{"formula": "PbSbO2Br", "sg": "I4mm", "case": "(100) face, 3.9 Å film", "xc": "PBE", "calculated smallest direct gap [eV]": 2.604, "measured": "bulk PbSbO2Br (alloy, I4/mmm): band gap = 2.67 eV (UV/Vis diffuse reflectance)"}
{"formula": "RbAlHf2S6", "sg": "P4/mmm", "xc": "SevenNet-l3i5+D3(BJ) (machine-learned potential)", "formation energy [eV per atom]": -1.3}
{"formula": "CrMo3C2N2", "sg": "P-6m2", "case": "(11-20) face, 4.2 Å film", "xc": "LDA", "remark": "doubtful", "density of states within about 0.2 eV of the Fermi level [states/eV per atom]": 0.685}
{"formula": "NiSi2", "sg": "Fm-3m", "case": "(111) surface, 18.9 Å film", "xc": "PBEsol", "remark": "doubtful: it includes the strain energy of another functional's geometry", "surface energy [J/m²]": 1.2}
{"formula": "Bi2InSbTe6", "case": "neutral antimony antisite on the bismuth site (site 1 of 2) in a sheet, 20-atom cell, from the pure elements", "xc": "SevenNet-0 (machine-learned potential)", "formation energy [eV]": 0.3}
{"formula": "CdBiO2Br", "sg": "P21/m", "case": "(010) face, 6.3 Å film", "xc": "PET-OMAD-S (machine-learned potential)", "surface energy [J/m²]": 0.5}
{"formula": "TaC", "sg": "I4/mmm", "case": "neutral carbon vacancy defect, under -1.6% of biaxial strain in the (001) plane, 32-atom cell", "xc": "PBE", "density of states within about 0.4 eV of the Fermi level [states/eV per atom]": 0.318}
{"formula": "TaWS4", "sg": "P-6m2", "case": "neutral S vacancy (next to 3 W), 24-atom cell, from the pure elements", "xc": "SCAN", "remark": "doubtful: it includes the strain energy of another functional's geometry", "formation energy [eV]": 3.7}
{"formula": "ZnSnAs2", "sg": "P3m1", "case": "(11-20) face, 8.4 Å film", "xc": "PBE", "surface energy [J/m²]": 0.4}
{"formula": "ScSbSeSTe", "case": "nanosheet", "xc": "RPBE", "remark": "doubtful", "ionization potential [eV]": 6.0}
{"formula": "Pd3Au", "sg": "Fm-3m", "xc": "PBE", "remark": "doubtful", "density of states within about 0.4 eV of the Fermi level [states/eV per atom]": 1.036}
{"formula": "NaReO4", "sg": "C2/c", "xc": "PBEsol", "remark": "doubtful: it relaxed to a cell whose proportions differ from the given one's by over 8%", "calculated widest gap near the Fermi level [eV]": 3.498, "calculated gap between filled and empty levels [eV]": 3.498}
{"formula": "Ca3BN3", "sg": "P4/mmm", "xc": "MACE-MPA-0 (machine-learned potential)", "volume [Å³ per atom]": 15, "measured": "volume = 14.78 Å³/atom (diffraction)"}
{"formula": "InGaAlP3", "sg": "Imm2", "xc": "r2SCAN", "mean electron effective mass [electron masses]": 0.17}
{"formula": "MgO", "case": "(001) face, 8.4 Å film", "xc": "PET-OMat-S (machine-learned potential)", "surface energy [J/m²]": 0.9, "measured": "surface energy = 1.2 J/m² (rock-salt, (001) face)"}
{"formula": "InAlN2", "sg": "Cm", "case": "C substituting for N (site 4 of 6), 1 in 18", "xc": "PBE0", "remark": "doubtful", "calculated widest gap near the Fermi level [eV]": 1.601, "measured": "Al0.5In0.5N (alloy, wurtzite, P63mc): optical gap = 2.56 eV (film, sputtered on sapphire, degenerate n-type 10^20-10^21 cm-3, Burstein-Moss shifted)"}
{"formula": "LuScSbBi", "sg": "R3m", "case": "(11-20) surface, 4.3 Å film", "xc": "PET-OMAD-S (machine-learned potential)", "surface energy [J/m²]": 0.8}
{"formula": "Sc2S2Se", "sg": "I-4m2", "case": "(100) face, 7.6 Å film", "xc": "LDA", "electron affinity [eV]": 5.4}
{"formula": "B1 PbS", "case": "phosphorus substitutional on sulfur, 1 in 16", "xc": "r2SCAN", "substitution energy [eV]": 2.0}
{"formula": "SnSiC2", "sg": "P63mc", "case": "Bi substituting for Sn, 12.5% Bi", "xc": "revPBE", "remark": "doubtful: the moment doesn't fit the electron count, so bands are partly filled on this k-mesh", "net spin moment of the cell [μB]": 0.565, "largest spin moment on one atom [μB]": 0.095}
{"formula": "LuScSi2O7", "sg": "C2", "xc": "PBEsol", "volume [Å³ per atom]": 12}
{"formula": "BaPbZr2O6", "sg": "P4/mmm", "xc": "MACE-MPA-0 (machine-learned potential)", "volume [Å³ per atom]": 15}
{"formula": "ferroelectric LiNbO3", "case": "(11-20) face, 7.8 Å film", "xc": "PBE", "surface energy [J/m²]": 1.0}
{"formula": "TaW3N4", "sg": "C2", "case": "neutral nitrogen vacancy defect (next to 1 Ta and 5 W), 24-atom cell, from the pure elements", "xc": "PBE", "formation energy [eV]": 0.3}
{"formula": "Y2O2BrCl", "sg": "P4mm", "xc": "PBE", "remark": "doubtful: the cell and its end members may not have kept one structure", "energy of mixing from YOCl and YOBr in the P4/nmm structure [meV/atom]": 3.130}
{"formula": "face-centered cubic Ru", "xc": "PBE", "density of states within about 0.4 eV of the Fermi level [states/eV per atom]": 1.140, "shear modulus (Hill average) [GPa]": 179.4, "Young's modulus (Hill average) [GPa]": 450.5, "elastic constant C11 [GPa]": 466.1, "elastic constant C12 [GPa]": 228.6, "elastic constant C44 [GPa]": 236.5, "measured": "Ru (P63/mmc): shear modulus = 190.9 GPa (single crystal, 295 K), Young's modulus = 414 GPa (static)"}
{"formula": "TaNbW2C4", "sg": "P3m1", "xc": "PBEsol", "lattice constant a [Å]": 3.082, "lattice constant c [Å]": 10.49}
{"formula": "alpha-SnO", "case": "nanosheet, 2 layers", "xc": "LDA", "electron affinity [eV]": 4.0, "measured": "SnO (P4/nmm): electron affinity = 3.8 eV (printed film about 4 nm thick, UPS)"}
{"formula": "corundum-type In2O3", "sg": "R-3c", "case": "(0001) face, 9.7 Å film", "xc": "PBE+D3(BJ)", "remark": "doubtful: it includes the strain energy of another functional's geometry", "surface energy [J/m²]": 1.4}
{"formula": "In2GaSe2S", "sg": "Cm", "case": "nanosheet, 1 layer", "xc": "PBE+D3", "remark": "doubtful", "electron affinity [eV]": 4.3}
{"formula": "pyrite-type PdSe2", "case": "(100) face, 9.3 Å film", "xc": "PBEsol", "work function [eV]": 4.8, "measured": "PdSe2 (puckered pentagonal layered, Pbca): work function = 4.88 eV (film, 20 layers, Kelvin probe force microscopy)"}
{"formula": "rutile SnO2", "case": "(100) face, 7.2 Å film", "xc": "r2SCAN", "ionization potential [eV]": 8.3, "measured": "SnO2 (rutile, P42/mnm): ionisation energy = 8.5 eV"}